{"compound": "MnFe2Zn4", "space_group": "R-3m", "method": "MACE-MPA-0 (machine-learned potential)", "volume [Å³ per atom]": 13}
{"compound": "C54 TiSi2", "space_group": "Fddd", "system": "(001) biaxial strain, ε = -3.6%", "method": "AM05", "volume [Å³ per atom]": 13, "experiment": "unstrained TiSi2 (Fddd): volume = 14.14 Å³/atom (diffraction)"}
{"compound": "ScAl3N4", "space_group": "Amm2", "system": "uniaxial strain ∥ [010]: -2.4%", "method": "PET-OMAD-S (machine-learned potential)", "volume [Å³ per atom]": 11}
{"compound": "HfTe2", "space_group": "P63mc", "method": "rVV10", "volume [Å³ per atom]": 32}